DFT results

When strontium ferrate(VI) (SrFeO$_4$) (Pnma, #62) is calculated with r2SCAN meta-GGA, the volume per atom is 14 Å3/atom.
We ran r2SCANh on the hafnium platinum germanide HfPtGe (P6$_3$mc, #186) and found that its magnetic moment per atom is 0.0 μB per atom.
We ran r2SCAN meta-GGA on a neutral N vacancy in scandium titanium nitride ScTi$_5$N$_3$ (C2/m, #12) (N-rich) and found that its formation energy E$_f$ is 4.6 eV.
When delafossite copper scandium oxide (R-3m, #166) is calculated with HSE06 hybrid DFT, the magnetic moment per atom is 0.0 μB per atom.
We ran HSE06 hybrid DFT on lithium iron(III) oxide (LiFeO$_2$) (P6$_3$mc, #186) and found that its calculated band-gap energy is 1.9 eV.
We ran r2SCAN meta-GGA on Sc4Hf3O12 (P-1) and found that its elongation of the equilibrium morphology is 1.03, its ECS flatness is 1.15, its dominant facet family's share of the equilibrium crystal shape (ECS) area is 25 %, its Wulff-shape surface energy Σγ_hkl A$_{hkl}$/ΣA_hkl is 1.17 J/m2, its formation energy E$_f$ of 5 nm NPs is -3.698 eV/atom and its Wulff crystal sphericity is 0.87.
When ScMg$_2$CaSrLiN$_4$ (P2$_1$/m, #11) is calculated with HSE06 hybrid DFT, the calculated band-gap energy is 2.3 eV.
We ran r2SCAN meta-GGA on the palladium silicide PdSi$_9$ (R-3m, #166) (spin-paired calculation) and found that its ρ is 3.03 g/cm^3, its cohesive energy of the solid is 4.67 eV/atom and its DOS at E$_F$ is 0.143 per eV per atom.
When romarchite (tin monoxide) is calculated with HSE06 with spin-orbit coupling, the calculated band-gap energy is 0.3 eV. In experiments on SnO (P4/nmm), the band gap is 0.7 eV.
We ran r2SCAN meta-GGA on the (11-22) surface plane of Y$_6$Zr$_3$NbSn$_6$ intermetallic (P312, #149) and found that its surface formation energy is 1.3 J/m2.
When ThTi2O6 (C2/m) is calculated with r2SCAN+rVV10, the E$_f$ is -3.7 eV/atom. In experiments on it, the formation enthalpy is -3095 kJ/mol (brannerite, drop solution calorimetry).
We ran r2SCAN meta-GGA on Fe$_5$Si$_2$Te$_2$ (P4$_2$/m, #84) and found that its bulk elastic modulus is 62 GPa.